First-principles data

NiTaCs2Te4 [C2/c], (10-2) slab; r2SCAN+rVV10; surface formation energy 0.24 J/m2
MoVCrO7 [P-1], ion: Li, by: interstitial, directions: 1; r2SCAN+U (on a learned potential's structures, which DFT didn't relax again where its forces were small, with any size correction from that potential's own relaxations); interstitial Li migration barrier along the lowest-energy path 1.299 eV
BiHgTi6 [Pm-3]; r²SCAN; enthalpy of formation -0.15 eV atom⁻¹
Sc3HfTa2N6 [Cmcm], (010) surface; r²SCAN; surface formation energy 2.06 J/m2
Sc2BC2 [I4/mmm]; r2SCAN+rVV10; elongation of the equilibrium crystal habit 1.43; equilibrium crystal shape (ECS) flatness 1; largest {hkl} Wulff area fraction 66 %; average surface energy of the equilibrium crystal shape 1.74 J/m2; formation energy E_f of 5 nm NPs -0.539 eV atom⁻¹; sphericity of the Wulff shape 0.83
CuMn3 [C2/m], (111) slab; r²SCAN; workfunction 4.67 eV
PbTe3 [P4/mmm], interstitial F; r2SCAN+rVV10; binding energy of a single interstitial F atom 2.16 eV; volume change on inserting one F atom 78.0 Å3; change in total cell magnetisation on addition of one fluorine atom 0.00 μB
Rh48W23Sc [Pm], non-spin-polarized; r²SCAN; mass density 14.84 g/cm^3; cohesive energy E_c 6.51 eV atom⁻¹; DOS at the Fermi level 0.359 per eV per atom
RaPd2P4 [I4/mmm]; r²SCAN; cell volume per atom 20.4 Å^3/atom
GeSi2O6 [Ibam], (110) slab; r²SCAN; ionization energy 8.59 eV
Hg3OCl4 [P2_13]; r2SCAN+rVV10; cell volume per atom 24.2 Å^3/atom; vs observed: volume 24.81 Å³/atom (diffraction)
SbSi2Te4 [C2/m]; r2SCAN+rVV10; enthalpy of formation 0.10 eV atom⁻¹
YCo3Ni2 [P6/mmm], (11-20) surface; r²SCAN; surface formation energy 2.01 J/m2
chalcopyrite SnMgSb2; r2SCAN+rVV10; elongation of the equilibrium crystal habit 1; equilibrium crystal shape (ECS) flatness 1.02; largest {hkl} Wulff area fraction 32 %; average surface energy of the equilibrium crystal shape 0.62 J/m2; formation energy E_f of 5 nm NPs -0.026 eV atom⁻¹; sphericity of the Wulff shape 0.97
Zr6Ta6N [Fd-3m], no spin; r²SCAN; enthalpy of formation -0.25 eV atom⁻¹
TaSc4N5 [C2/m]; r2SCAN+rVV10; enthalpy of formation -2.12 eV atom⁻¹
Au8Sn3 [P-1]; r²SCAN (remark: with spin-orbit coupling); decomposition energy ΔE_d (compound minus competing phases) 48 meV per atom
SrAl4O7 [C2/c], N on O's site; the study of a defect (r2SCAN, against HSE06's band edges); E_f(defect) at E_F = (E_V + E_C)/2 for the most favorable chemical potentials 2.06 eV
ordered In0.5Ga0.5N [Pmc2_1]; r²SCAN; mass density 6.61 g/cm^3; decomposition energy ΔE_d (compound minus competing phases) 33 meV per atom; cohesive energy E_c 4.05 eV atom⁻¹
ordered ZnTe0.8Se0.2 [Imm2], (152) slab; r2SCAN+rVV10; surface formation energy 0.45 J/m2
Bi4GeTe7 [P-3m1], (0001) slab; band alignment in G0W0 (on r2SCAN's bands); IP (G0W0) 5.66 eV; EA (G0W0, most stable surface) 4.62 eV
TaZrSe4 [P2/m], (001) slab; r2SCAN+rVV10; surface formation energy 0.19 J/m2
GaTi3H [Pm-3m]; r²SCAN; shear elastic modulus 67 GPa; E 172 GPa
BiPd7Sm8Sb16 [I-4m2]; r²SCAN; cell volume per atom 24.6 Å^3/atom